vdW-DF-C09 run on post-perovskite MgGeO3 in Cmcm, Pt substituting for Ge, 1 in 6 finished: calculated largest Eg near the Fermi energy = 2.350 eV, calculated E_LUMO − E_HOMO = 2.350 eV [experiment: undoped MgGeO3 (Pbca): optical gap 5.68 eV (polycrystal, 295 K, diffuse reflectance)]